First-principles data

[DFT-PBE] AuEuGe (Imm2): atomic volume = 22.7 Å³/atom [observed: volume = 22.27 Å³/atom (diffraction)]
[DFT-r2SCAN] Sn2Mn4Y (P4_2/mnm): crystallographic density Dx = 6.48 g/cc, energy above the convex hull of competing phases = 0 meV/atom, cohesion energy = 3.64 eV/atom, N(EF) = 0.44 per eV per atom
[r²SCAN+rVV10] Cr5Cu2Li3Se10 (R3m): crystallographic density Dx = 5.39 g/cc, energy above the convex hull of competing phases = 30 meV/atom, cohesion energy = 3.83 eV/atom, N(EF) = 0.11 per eV per atom
[DFT-PBE] La2CuZn5 (Amm2): crystallographic density Dx = 6.94 g/cc, cohesion energy = 2.50 eV/atom, N(EF) = 0.63 per eV per atom
[r²SCAN+D4] ordered HgSe0.25S0.75 (Pm): crystallographic density Dx = 7.90 g/cc, energy above the convex hull of competing phases = 30 meV/atom
[DFT-PBE] TaO (Pm-3m), NM calculation: E_form = -1.96 eV/atom
[r²SCAN+rVV10] Cr2CdTe4 (R-3m): E_form = -0.38 eV/atom
[DFT-r2SCAN] Zr9Ti (Amm2): E_form = 0.03 eV/atom
[r²SCAN+U] Fe2NaO3 (P2): crystallographic density Dx = 4.78 g/cc, energy above the convex hull of competing phases = 31 meV/atom
[DFT-HSE06] RhNaF6 (I-4m2): largest atom-resolved magnetic moment = 1.05 Bohr magnetons, spontaneous magnetization = 0.00 T, magnetic energy difference ΔE = E_other − EFM (lowest-energy other order) = -3 meV per magnetic atom
[DFT-r2SCAN] AlNi2Mg3 (Fd-3m): magnetization M = 0.00 μB per atom
[r²SCAN+rVV10] Ag2SeO4 (Fddd): E_form = -0.57 eV/atom [observed: formation enthalpy = -420.5 kJ/mol (compiled standard enthalpy of formation)]
[DFT-r2SCAN] HfNiS2 (Pnma): bulk elastic modulus = 111 GPa
[r²SCAN+U] ZrCoAs2O6 (I-42d): atomic volume = 16.4 Å³/atom
[DFT-r2SCAN] Ag3TlO3 (C2/m): atomic volume = 16.3 Å³/atom
[DFT-r2SCAN] Cu2LiO2 (Cmmm) (remark: the magnetic order is undecided): largest atom-resolved magnetic moment = 0.09 Bohr magnetons, spontaneous magnetization = 0.05 T, Fermi-level spin polarization magnitude = 37 %, magnetic energy difference ΔE = E_other − EFM (lowest-energy other order) = 1 meV per magnetic atom [observed: Cu2LiO2 (Pnma): ordered moment = 0.85 μB (for Cu, give or take 0.15, the largest in an elliptical helix, the least 0.45 μB, at 12 K, by NMR and neutron diffraction, on a single crystal)]
[DFT-r2SCAN] TaV4Mn5 (I4/mmm): magnetization M = 0.18 μB per atom
[DFT-HSE06] KAsS2 (P2_12_12_1): calculated band gap = 2.67 eV
[DFT-r2SCAN] SrB2O3F2 (P2_1/c): E_form = -3.19 eV/atom
[DFT-r2SCAN] Ba3Pb2O7 (I4/mmm): crystallographic density Dx = 7.68 g/cc, cohesion energy = 4.72 eV/atom
[r²SCAN+rVV10] ordered Ba0.5Ca0.5Be2N2 (P4/nbm): G-modulus = 71 GPa, Young's modulus = 177 GPa
[r²SCAN+rVV10] NdTlSe2 (R-3m) (remark: 4f moments left out): magnetization M = 0.00 μB per atom
[r²SCAN+rVV10] PdBeF6 (P4/n): crystallographic density Dx = 3.27 g/cc, energy above the convex hull of competing phases = 95 meV/atom, cohesion energy = 3.80 eV/atom
[PBEsol, harmonic] Cr2VB2 (P4_2/mnm): lowest zone-centre optic phonon wavenumber calculated with PBEsol (negative when imaginary) = 205 cm^-1, PBEsol maximum zone-center phonon frequency without the nonanalytic term = 775 cm^-1, PBEsol frequency of the softest cell-doubling mode (negative values denote imaginary modes) = 157 cm^-1, most negative imaginary-mode wavenumber calculated with the PBEsol functional (0 if none) = 0 cm^-1, highest phonon frequency calculated with PBEsol = 775 cm^-1, ⟨ωph⟩ from PBEsol = 416 cm^-1
[DFT-r2SCAN] Rb3GdF6 (P-3m1) (remark: the magnetic order is undecided): largest atom-resolved magnetic moment = 6.83 Bohr magnetons, spontaneous magnetization = 0.42 T, magnetic energy difference ΔE = E_other − EFM (lowest-energy other order) = 0.0 meV per magnetic atom
[DFT-r2SCAN] PbF3 (P4_2/mcm): bulk elastic modulus = 62 GPa
[DFT-r2SCAN] MnCs5O4 (P-1): largest atom-resolved magnetic moment = 2.97 Bohr magnetons, spontaneous magnetization = 0.00 T, magnetic energy difference ΔE = E_other − EFM (lowest-energy other order) = -30 meV per magnetic atom
[r²SCAN+D4] ICl (P21/c): calculated band gap = 1.97 eV
[DFT-r2SCAN] AuMg3 (P2_13): E_form = -0.15 eV/atom
[DFT-r2SCAN] NiCrS2 (P-3m1): E_form = -0.72 eV/atom
[DFT-r2SCAN] K2Cu3As3O12 (I-4) (remark: the magnetic order is undecided): magnetization M = 0.20 μB per atom
[DFT-r2SCAN] VMnCuS4 (P-42c): magnetization M = 0.00 μB per atom